First-principles data

Formula; Space group; Theory; Computed band gap [eV]; lab value
Mg4Ti5GeO16; Cm; r2SCANh; 3.87; -
Hf7N8; P-1; HSE; 0.00; -
Hf12Sn3NbO32; P1; r²SCAN; 0.79; -
Zn2P2Se6; C2/m; HSE06+D3; 2.30; -
Zn3P2S8; P-4n2; HSE; 3.40; band gap = 3.12 eV (optical)
Hf11TiO12N8; Pmm2; HSE; 2.47; -
Ba2Zn3; Immm; r2SCAN+rVV10; 0.00; -
Ag2MgIn2S5; C2221; HSE; 1.91; -